PBE predicts that cubic perovskite ScRh3B has a lattice constant a of 4.126 Å. In the lab, it shows a = 4.08 Å (powder). PBEsol gives SnPbSSe (#156) a lattice constant a of 4.057 Å, a c of 7.496 Å, a volumetric mass density of 6.792 g/cm³, an average nearest-neighbor distance ⟨d_NN⟩ of 2.848 Å and a minimum interatomic distance of 2.834 Å.